[r²SCAN] tetracobalt nitride [#221], at p = 16 GPa: density of states within about 0.2 eV of the Fermi level = 0.986 states/eV per atom, spin polarisation near the Fermi level = -79.64 %, largest spin moment on one atom = 2.064 μB; vs measured: Co4N (Pm-3m): ordered moment = 1.48 μB (film, for Co, 300 K, XMCD)
[WC] hafnium scandium gallium nitride (Hf₆ScGaN) [#156]: density of states within about 0.2 eV of the Fermi level = 0.973 states/eV per atom
[PBEsol] Mn₃STe₂ [#44], cell parameters taken from Zn₃STe₂: density of states within about 0.2 eV of the Fermi level = 0.800 states/eV per atom, spin polarisation near the Fermi level = -29.17 %, largest spin moment on one atom = 4.038 μB
[optB88-vdW] Sc5SeS4 [R-3m]: density of states within about 0.2 eV of the Fermi level = 0.593 states/eV per atom
[HSE06] Y3Se4 [R-3m]: density of states within about 0.2 eV of the Fermi level = 0.237 states/eV per atom
[PBEsol] Ta-Mo-W-Al compound TaMo₂W₃Al₂ [#5]: density of states within about 0.2 eV of the Fermi level = 0.303 states/eV per atom
[MS2] Pd5PbSb [P4/mmm]: density of states within about 0.2 eV of the Fermi level = 0.415 states/eV per atom
[MGGAC] Mg-Ti-Rh-Zn compound MgTiRh₄Zn₂ [#123]: density of states within about 0.2 eV of the Fermi level = 0.350 states/eV per atom
[r²SCAN] SbB₃N₂P₂ [#156]: density of states within about 0.2 eV of the Fermi level = 0.118 states/eV per atom
[rev-vdW-DF2] HfTa₂S₂Se₄ [#156], under biaxial strain of +3% in the (0001) plane: density of states within about 0.2 eV of the Fermi level = 0.671 states/eV per atom, energy relative to the unstrained cell = 23.72 meV/atom, mean in-plane stress, positive in tension = 5.417 GPa
[HSE06] LaCoPtSi2 [P4/nmm]: density of states within about 0.2 eV of the Fermi level = 0.398 states/eV per atom, spin polarisation near the Fermi level = -5.59 %, largest spin moment on one atom = 1.055 μB
[r²SCAN] V-Ni compound VNi₅ [#12]: density of states within about 0.2 eV of the Fermi level = 0.998 states/eV per atom
[AM05] Pd-In-Ga compound Pd₄InGa₅ [#8]: density of states within about 0.2 eV of the Fermi level = 0.296 states/eV per atom
[HSE06] Ti-Fe-Pd compound TiFePd₂ [#139]: density of states within about 0.2 eV of the Fermi level = 0.435 states/eV per atom, spin polarisation near the Fermi level = -20.36 %, largest spin moment on one atom = 3.423 μB
[r²SCAN] calcium technetium fluoride (CaTcF₆) [#148], -3% biaxial strain in (0001), no Poisson relaxation (remark: doubtful: the average over energy may be far from the value at the Fermi level itself, and can even change the other way): density of states within about 0.2 eV of the Fermi level = 1.978 states/eV per atom
[r²SCAN] Co-Ni compound Co₃Ni₂ [#123], under biaxial strain of +0.75% in the (110) plane: density of states within about 0.2 eV of the Fermi level = 0.758 states/eV per atom, spin polarisation near the Fermi level = -63.19 %, largest spin moment on one atom = 1.925 μB
[HSE06+D3(BJ)] hafnium titanium telluride (Hf₂TiTe₆) [#12], under biaxial strain of +1% in the (100) plane: density of states within about 0.2 eV of the Fermi level = 0.143 states/eV per atom
[r²SCAN+SOC] Sc-Rh-Al compound ScRh₄Al₃ [#166], cell parameters taken from ScRh₄Ga₃: density of states within about 0.2 eV of the Fermi level = 0.251 states/eV per atom
[LDA] Zr-Co-Li compound Zr₂Co₂Li [#71] (remark: doubtful: the average over energy may be far from the value at the Fermi level itself, and can even change the other way): density of states within about 0.2 eV of the Fermi level = 0.749 states/eV per atom
[MVS] Ti-Mn-Fe-Pt compound TiMnFePt [#47], -1.2% strain applied along the [001] axis (remark: doubtful): density of states within about 0.2 eV of the Fermi level = 0.561 states/eV per atom, mean Fermi velocity = 2.857 10⁵ m/s, spin polarisation near the Fermi level = -81.99 %, largest spin moment on one atom = 3.414 μB
[v2-sregTM] cadmium osmium fluoride (CdOsF₆) [#148] (remark: doubtful: the average over energy may be far from the value at the Fermi level itself, and can even change the other way): density of states within about 0.2 eV of the Fermi level = 0.640 states/eV per atom
[AM05] La₂Fe₂CoPtB₄ [#21]: density of states within about 0.2 eV of the Fermi level = 0.496 states/eV per atom
[SCAN] W₂N₃Br₃ [#6]: density of states within about 0.2 eV of the Fermi level = 0.348 states/eV per atom
[LDA] PuBr3, sheet (remark: doubtful): density of states within about 0.2 eV of the Fermi level = 2.605 states/eV per atom, spin polarisation near the Fermi level = 100 %